Calculated properties

monoclinic CoPt$_3$Si$_4$ (space group Pm), sheared by +3% between the [010] and [001] axes
functional: SevenNet-l3i5 (machine-learned potential)
energy relative to the unstrained structure: 1.674 meV atom⁻¹
σ$_{shear}$: 1.482 GPa

monoclinic YGaAl$_4$N$_6$ (space group Cm)
functional: PBE
formation energy: -1.2 eV atom⁻¹

CoPt2NiGe4 (space group Pm)
functional: r²SCAN
mean density of states in a window of roughly ±0.2 eV centred on E$_F$: 0.354 states/eV per atom

WMoSe4, sheet
functional: GFN1-xTB (tight binding)
computed band-gap energy: 1.6 eV

cubic perovskite PbSnO$_3$ (space group Pm$\bar{3}$m), initial space group: Pm-3m
functional: PBE
computed minimum direct energy gap: 1.411 eV
measured: PbSnO3 (Fd-3m): band gap = 2.8 eV (powder, UV-vis diffuse reflectance)

trigonal Pt$_2$In$_3$ (space group P$\bar{3}$m1)
functional: PBEsol
D$_{calc}$: 12.35 g/cm3
nearest-neighbor distance averaged over all atoms: 2.723 angstrom
a: 4.536 angstrom
unit-cell parameter c: 5.544 angstrom
Pt-site bond length averaged over the 11 nearest neighbours: 2.891 angstrom
measured: a = 4.53, c = 5.51 Å (D5_13)

tetragonal KSrBr$_3$ (space group P4/mbm)
functional: PET-OMAD-S (machine-learned potential)
V/N: 37 Å^3/atom

tetragonal PbZrO$_2$Se (space group P4/mmm), pressure: 5 GPa
functional: PBEsol
directionally averaged hole effective mass (harmonic mean): 0.169 m0

hexagonal Hf$_2$MoNbN$_4$ (space group P$\bar{6}$m2)
functional: PET-MAD-S 1.6 (machine-learned potential)
V/N: 11 Å^3/atom

VNbO4 (space group Cmmm), no spin
functional: r²SCAN
mean density of states in a window of roughly ±0.4 eV centred on E$_F$: 0.758 states/eV per atom

CuAu2AgSn4 (space group P2/m)
functional: SevenNet-l3i5 (machine-learned potential)
Voigt–Reuss–Hill shear modulus: 16.02 GPa
E$_{Hill}$: 44.53 GPa
ν$_{VRH}$: 0.390
longitudinal sound speed in the polycrystalline material: 3.054 km/s
aggregate shear-wave velocity V$_S$: 1.298 km/s
Θ$_D$ (elastic): 154.2 K

tetragonal Ti$_2$RuAl$_3$ (space group I$\bar{4}$m2)
functional: PBE
V/N: 16 Å^3/atom